DFT results

We ran PBE0 on rhombohedral In1 Mg1 O6 Si1 Y1 (space group R3) and found that its calculated band gap is 5.11 eV.
We ran LDA on monoclinic Co3 Ni1 Rh2 (space group C2/m) (-1% strain applied along the [001] axis) and found that its density of states within about 0.2 eV of the Fermi level is 1.490 states/eV per atom, its spin polarisation near the Fermi level is -15.03 % and its largest spin moment on one atom is 1.709 μB.
We ran r2SCAN on trigonal Be1 Cd2 Te3 (space group P3m1) and found that its formation energy is -0.45 eV/atom.
When orthorhombic silicon carbide (space group Imm2) is calculated with PBEsol, the lowest optical phonon at the zone centre (negative if imaginary) is 244.7 cm⁻¹.
When triclinic Cd4 Mg1 S1 Se4 (space group P1) is calculated with PBEsol+D3(BJ), the volume is 26.7 Å³/atom.
When MgGeO3 (space group P21/m) (+3.6% biaxial strain in the (001) plane, other dimensions held) is calculated with LMBJ, the calculated band gap is 5.63 eV. In experiments on unstrained MgGeO3 (Pbca), the optical gap is 5.68 eV (polycrystal, 295 K, diffuse reflectance).
We ran PBEsol on monoclinic Pb2 Se3 Te1 Zn2 (space group C2) and found that its density is 6.212 g/cm³, its mean distance to the nearest neighbour is 2.577 Å, its lattice constant a is 12.70 Å, its lattice constant b is 6.342 Å, its lattice constant c is 6.693 Å and its β of the conventional cell is 115.5 °.
We ran PBEsol on hexagonal Al1 As1 C2 Mo4 (space group P-6m2) (same cell size and shape as Nb4AlC2As) and found that its density of states within about 0.2 eV of the Fermi level is 0.660 states/eV per atom.